DFT results

At the HSE06+D3 level, Bi2SrSe2S2 in R-3m shows a theoretical E_g^dir of 1.22 eV, a calculated density of 6.49 g/cm3 and a formation energy with respect to competing phases of 27 meV per atom.

At the HSE06 level, Al2Cs5F11 in P4/mmm shows a theoretical E_g^dir of 8.04 eV.

At the HSE06 level, RaSi2O3S2 in Cmc2_1 shows a theoretical E_g^dir of 4.85 eV.

According to HSE06+D3, BaGeOTeSe in P2_12_12_1 has a theoretical E_g^dir of 3.18 eV and a calculated density of 5.33 g/cm3.

At the HSE06 level, Ag5I4Br in Immm shows a theoretical E_g^dir of 2.09 eV.

At the r2SCAN+U level, Co2AgF6 in C2/m shows a theoretical E_g^dir of 0.21 eV.

According to HSE06, NaLi3S2O8 in P-3 has a theoretical E_g^dir of 7.95 eV, a calculated density of 2.62 g/cm3 and a formation energy with respect to competing phases of 44 meV per atom.

At the HSE06 level, InLuSe2 in R-3m shows a theoretical E_g^dir of 2.01 eV.

According to HSE06, Rb2SiAs2 in Ibam has a theoretical E_g^dir of 2.19 eV.

At the HSE06 level, KH4F5 in P422 shows a theoretical E_g^dir of 9.95 eV.

At the r2SCAN+D4 level, P4Se3S3Br6 in R3 shows a theoretical E_g^dir of 2.35 eV.

At the HSEsol level, SnAg2SrSe4 in I-42m (spin polarisation off) shows a theoretical E_g^dir of 1.24 eV and a calculated density of 5.86 g/cm3.

At the r2SCAN+rVV10 level, lanthanum diiodide (LaI2) in P2_1/m shows a theoretical E_g^dir of 0.44 eV.

At the HSE06 level, Rb2MgCdBr6 in P4/m shows a theoretical E_g^dir of 3.45 eV.

According to PBE, potassium hexafluorophosphate (KPF6) in R-3m has a theoretical E_g^dir of 7.00 eV.

At the HSE06 level, Bi2Mg6PN in Fm-3m shows a theoretical E_g^dir of 1.03 eV.

At the PBE0 level, barium tellurite (BaTeO3) in P2_1/m shows a theoretical E_g^dir of 4.61 eV, a calculated density of 5.52 g/cm3 and a formation energy with respect to competing phases of -31 meV per atom. Experiment gives it a smallest direct gap of 3.8 eV (powder, diffuse reflectance).

According to r²SCAN, Cu4O3 in I41/amd has a theoretical E_g^dir of 0.72 eV. When Cu4O3 (tetragonal paramelaconite, I41/amd) is measured, the smallest direct gap is 1.65 eV (film, UV-vis transmittance and reflectance).

At the r2SCAN+D4 level, AlI2Br in C2/m shows a theoretical E_g^dir of 3.91 eV.

At the HSE06 level, Ga2BaSe4 in Cccm shows a theoretical E_g^dir of 2.92 eV.

According to PBEsol, GeNb2O7 in C2/c has a theoretical E_g^dir of 2.68 eV.

At the r²SCAN level, rubidium aluminum tungstate (RbAlW2O8) in P2 shows a theoretical E_g^dir of 3.31 eV.

At the HSE06 level, SnPbCs2 in C2/c shows a theoretical E_g^dir of 1.40 eV.

According to HSE06, Li3AlO3 in P-31m has a theoretical E_g^dir of 6.35 eV.